La2Al3 [Cmcm, #63]
functional: DFT (r2SCAN)
V/N: 27.5 A^3/atom

ScNi3B2 [P6/mmm]
functional: DFT-PBE
V/N: 10.5 A^3/atom

Cr3CoH5 [I4/mcm, #140], no spin
functional: DFT (r2SCAN)
V/N: 6.3 A^3/atom

Mg3TiO4 [P2/c, #13]
functional: DFT (r2SCAN)
V/N: 9.6 A^3/atom

AcTiO3 [Pm-3m, #221]
functional: DFT (r2SCAN)
V/N: 12.8 A^3/atom

NaMn2AsS [P2/m, #10]
functional: DFT (r2SCAN)
V/N: 20.8 A^3/atom

MnCoSi [P4/nmm]
functional: DFT (r2SCAN)
V/N: 12.7 A^3/atom
observed: MnCoSi (Pnma): volume = 12.27 Å³/atom (diffraction)

Li5CuSbAs [Pmma, #51]
functional: r²SCAN+rVV10
V/N: 16.9 A^3/atom

cobalt hydroxide fluoride [Pmn2_1, #31]
functional: r²SCAN+rVV10
V/N: 8.8 A^3/atom

MnFe2TcO6 [Pc, #7]
functional: r²SCAN+U
V/N: 10.6 A^3/atom

ZnCrO4 [I-4]
functional: r²SCAN+U
V/N: 18.9 A^3/atom

Mn2Th3N6 [I4/mmm]
functional: DFT (r2SCAN)
V/N: 14.1 A^3/atom

Rb2Mn3Cl8 [P-3m1, #164]
functional: r²SCAN+rVV10
V/N: 30.7 A^3/atom

RbTlNi3S4 [R3m]
functional: r²SCAN+rVV10
V/N: 22.2 A^3/atom

alpha-PbO2-type manganese(II) fluoride
functional: r²SCAN+rVV10
V/N: 12.6 A^3/atom
observed: MnF2 (P42/mnm): volume = 13.10 Å³/atom (diffraction)

LiBeN [P63mc]
functional: r²SCAN+rVV10
V/N: 8.2 A^3/atom
observed: LiBeN (P21/c): volume = 8.58 Å³/atom (diffraction)